- SnSTe (P3m1, trigonal), nitrogen incorporated on the sulfur sublattice (site 1 of 2), 1 out of 8: MACE-MPA-0 (machine-learned potential) (remark: doubtful: it includes the strain energy of another functional's geometry) energy of substitution 2.77 eV
- arsenolamprite (arsenic), two-dimensional crystal, 4 layers thick: LDA (VWN) density of states within about 0.2 eV of the Fermi energy 0.083 states/eV per atom
- ZrWC2, (11-20) film, about 9 Å thick (on the ordered crystal's own axes), with V for the outermost W: GGA-PBEsol vacuum work function 3.51 eV
- CoPd3 (Pm-3m, cubic), neutral antisite palladium on the cobalt sublattice, supercell of 32 atoms, under cobalt-rich conditions: SCAN (remark: doubtful: it includes the strain energy of another functional's geometry) defect formation enthalpy ΔHf -2.92 eV
- CoNi2Si6(100) surface (Immm, orthorhombic), 5.7-Å-thick slab: vdW-DF-C09 (remark: doubtful) density of states within about 0.2 eV of the Fermi energy 0.498 states/eV per atom
- cubic zirconium(III) nitride: r2SCAN+D3(BJ)-ATM density of states within about 0.4 eV of the Fermi energy 0.323 states/eV per atom, Hill shear modulus 162.5 GPa, VRH-averaged elastic modulus E 405.8 GPa, c11 569.6 GPa, c12 118.7 GPa, c44 130.2 GPa; vs expt.: shear modulus = 157 GPa (cubic rocksalt), Young's modulus = 510 GPa (fcc), C11 = 471 GPa (rock salt), C12 = 88 GPa (rock salt), C44 = 138 GPa (295 K, neutron scattering)
- MoSiC2(11-20) surface (P3m1, trigonal), 9.4-Å-thick slab: r²SCAN vacuum work function 4.54 eV
- Au3Mg2 (P-3m1, trigonal), neutral missing magnesium atom, 30-atom simulation cell: MS2 density of states within about 0.4 eV of the Fermi energy 0.312 states/eV per atom